- cubic Hf3Si (Pm-3m, #221): MS-B86bl V/N 19.0 A^3/atom
- monoclinic Sn3Se4 (C2/m, #12): PET-OMAD-S (machine-learned potential) V/N 27.2 A^3/atom
- monoclinic ordered Sr0.5Ca1.5Pt2Ga (C2, #5): r²SCAN V/N 21.8 A^3/atom
- double perovskite Sr2AlTaO6: GGA-PBEsol V/N 11.8 A^3/atom
- orthorhombic AlGa2NAs2 (Imm2, #44), uniaxially strained by +0.75% along [100]: r²SCAN V/N 18.1 A^3/atom
- trigonal Hf2TiSe6 (P-3m1, #164): r2SCAN+D3(BJ) V/N 24.1 A^3/atom
- orthorhombic CClN (Pmmn, #59), at 1.5 GPa: LDA V/N 15.7 A^3/atom; vs lab value: CClN (Pmmn) at ambient pressure: volume 21.63 Å³/atom (diffraction)
- monoclinic Rb2GaScO4 (P2/m, #10): MACE-MPA-0 (machine-learned potential) V/N 14.5 A^3/atom
- cubic Co2Si (Fm-3m, #225), (001)-plane biaxial strain: -1%: PET-OMat-S (machine-learned potential) V/N 12.1 A^3/atom; vs lab value: unstrained Co2Si (Pnma): volume 10.89 Å³/atom (diffraction)
- trigonal NbWSiC3 (P3m1, #156), (10-10)-plane biaxial strain: -1.6%: r2SCAN+SOC V/N 12.2 A^3/atom
- orthorhombic SnGe2Pb2 (Imm2, #44): r2SCAN+SOC V/N 32.5 A^3/atom
- B4 MgSe, uniaxially strained by +0.75% along [1-100]: PET-OMat-S+D3(BJ) (machine-learned potential) V/N 25.9 A^3/atom
- Ta2Zr2VN5 (P-6m2): r²SCAN V/N 10.9 A^3/atom
- TiAuGa (F-43m): MS2 V/N 18.2 A^3/atom
- tetragonal MgNi2Ga (P4/mmm, #123): r2SCAN+rVV10 V/N 12.7 A^3/atom
- RbScC2O6 (R-3): GGA-PBEsol V/N 13.5 A^3/atom